{"formula": "Ag(111)", "sg": "Fm3̄m", "case": "film thickness 11.7 Å", "experimental value": "Ag (Fm-3m): mean surface energy = 1.13 J/m² (solid-vapor)", "xc": "EAM (force field)", "surface formation energy [J m-2]": 0.62}
{"formula": "monoclinic GaTe", "sg": "C2/m", "case": "two-dimensional (2D) nanosheet, layer count 2", "experimental value": "GaTe (C2/m): ionisation energy = 4.95 eV", "xc": "LDA", "ionization potential (IP) [eV]": 4.98}
{"formula": "Al2O3", "case": "(0001) film, about 9 Å thick, with In for the outermost Al", "xc": "HSE", "electron affinity (EA) [eV]": 2.07}
{"formula": "RhCo", "sg": "R3̄m", "xc": "GGA-PBE", "E_form [eV atom⁻¹]": 0.07}
{"formula": "PdCd₃", "sg": "Pm3̄m", "case": "neutral Cdᵢ center, 32-atom simulation cell", "xc": "GGA-PBE", "density of electronic states g(E) within roughly 0.4 eV on either side of the Fermi level [states/eV per atom]": 0.287}
{"formula": "galena (PbS)", "sg": "Fm3̄m", "case": "Sb_Pb center, on 1 of 16 sublattice sites", "experimental value": "undoped PbS (Fm-3m): band gap = 0.41 eV (bulk)", "xc": "LDA", "calculated largest Eg near the Fermi energy [eV]": 0.350, "calculated E_gap (HOMO-LUMO) [eV]": 0.000}
{"formula": "ordered Si₁.₅Ge₀.₅C(110)", "sg": "C222₁", "case": "film thickness 13.7 Å", "xc": "HSE06@PBE", "calculated bandgap [eV]": 1.17}
{"formula": "NbAs(110)", "sg": "I4₁md", "case": "film thickness 4.8 Å", "xc": "HSE", "WF [eV]": 4.63}
{"formula": "HfTiSe2Te2", "sg": "P2/m", "case": "sheet, 1 layer", "xc": "PBE+D3(BJ)", "E_form [eV atom⁻¹]": -0.84}
{"formula": "NaLiTaNbO₆", "sg": "R3", "xc": "LDA", "E_form [eV atom⁻¹]": -2.96}
{"formula": "Se₃S₅", "sg": "I4/mmm", "xc": "r2SCAN+rVV10", "density of electronic states g(E) within roughly 0.4 eV on either side of the Fermi level [states/eV per atom]": 0.497}
{"formula": "In₄AlP₃As₂(112̄0)", "sg": "R3m", "case": "film thickness 8.2 Å", "xc": "LDA", "ionization potential (IP) [eV]": 5.37}
{"formula": "ZrWN₂(112̄0)", "sg": "P6̄m2", "case": "film thickness 5.5 Å", "xc": "GGA-PBEsol", "surface formation energy [J m-2]": 0.99}
{"formula": "TiAl", "case": "slab cut parallel to the (110) plane, ~10 Å slab cut parallel to {100} of the cubic parent structure, with Ge occupying the outermost Al sites", "xc": "GGA-PBE", "density of electronic states g(E) within roughly 0.2 eV on either side of the Fermi level [states/eV per atom]": 0.805}
{"formula": "BiSb₃Te₃Se₃", "case": "two-dimensional (2D) nanosheet", "xc": "HSE", "calculated bandgap [eV]": 0.62}
{"formula": "CdBiO₂Cl", "sg": "P2₁/m", "case": "two-dimensional (2D) nanosheet, 1L", "xc": "PBE+D3(BJ)", "ionization potential (IP) [eV]": 6.90}
{"formula": "NaAg₂Al₃O₆", "sg": "C2/m", "xc": "GGA-PBEsol", "average bond length from Na to its 6 closest atoms [Å]": 2.487, "average bond length from Ag to its 6 closest atoms [Å]": 2.492}
{"formula": "RuNiGe₂(010)", "sg": "Pmn2₁", "case": "film thickness 17.0 Å", "xc": "SevenNet-l3i5 (machine-learned potential)", "surface formation energy [J m-2]": 1.64}
{"formula": "Ti2TaNbRu4", "sg": "P4/mmm", "case": "neutral Ru-on-Ti antisite (site 2 of 2), 32-atom cell, from the pure elements", "xc": "SevenNet-0 (machine-learned potential)", "formation energy [eV]": 2.22}
{"formula": "CdZnSSe(112̄0)", "sg": "P3m1", "case": "film thickness 8.1 Å", "xc": "GGA-PBEsol", "ionization potential (IP) [eV]": 5.99}
{"formula": "Si₂CGe", "sg": "P3m1", "xc": "GGA-PBEsol", "lattice parameter a [Å]": 3.420, "c-axis length [Å]": 5.926, "ρ [g/cc]": 3.896, "average nearest-neighbour interatomic distance [Å]": 2.033, "closest atom–atom distance [Å]": 1.909}
{"formula": "LiBeAs(100)", "sg": "P4/nmm", "case": "film thickness 7.5 Å", "xc": "GGA-PBEsol", "average nearest-neighbour interatomic distance [Å]": 2.347, "geometric slab thickness excluding atomic radii [Å]": 5.710, "closest atom–atom distance [Å]": 2.180}
{"formula": "Ba2Ag2CS", "sg": "P-6m2", "xc": "GGA-PBEsol", "density of electronic states g(E) within roughly 0.2 eV on either side of the Fermi level [states/eV per atom]": 0.119}
{"formula": "HfSi", "case": "slab cut parallel to the (100) plane, thickness ≈ 10 Å", "xc": "GGA-PBEsol", "WF [eV]": 2.89}
{"formula": "Fe2Ni3Al5", "sg": "C2/m", "case": "(010) surface, 7.9 Å film", "xc": "EAM (force field)", "surface formation energy [J m-2]": 1.16}
{"formula": "Th₂Ag(101)", "sg": "I4/mcm", "case": "film thickness 6.8 Å", "xc": "r²SCAN", "WF [eV]": 3.25}
{"formula": "Sb₂Se₃", "sg": "Pnma", "case": "two-dimensional (2D) nanosheet, layer count 2", "experimental value": "Sb2Se3 (orthorhombic, Pbnm setting, Pnma): ionisation energy = 5.13 eV ((100) face, XPS valence band edge and secondary electron cut-off)", "xc": "SCAN", "ionization potential (IP) [eV]": 5.12}
{"formula": "MgAg₃", "case": "slab cut parallel to the (111) plane, approx. thickness 7 Å, Cd instead of the outermost Mg", "xc": "LDA", "WF [eV]": 4.62}
{"formula": "InGaAl₂N₄(100)", "sg": "I4̄", "case": "film thickness 4.6 Å", "xc": "GGA-PBEsol", "surface formation energy [J m-2]": 2.28}
{"formula": "PdNiGe₂(010)", "sg": "Pmc2₁", "case": "film thickness 18.0 Å", "xc": "SevenNet-l3i5 (machine-learned potential)", "surface formation energy [J m-2]": 1.37}
{"formula": "InGaAsSb", "sg": "R3m", "case": "neutral Ga_In center, supercell size: 28 atoms, reference: pure elements", "xc": "GGA-PBE", "formation energy [eV]": -0.05}
{"formula": "Mo2N", "sg": "R-3m", "case": "(10-11) surface, 7.3 Å film", "xc": "PET-OMat-S (machine-learned potential)", "surface formation energy [J m-2]": 2.07}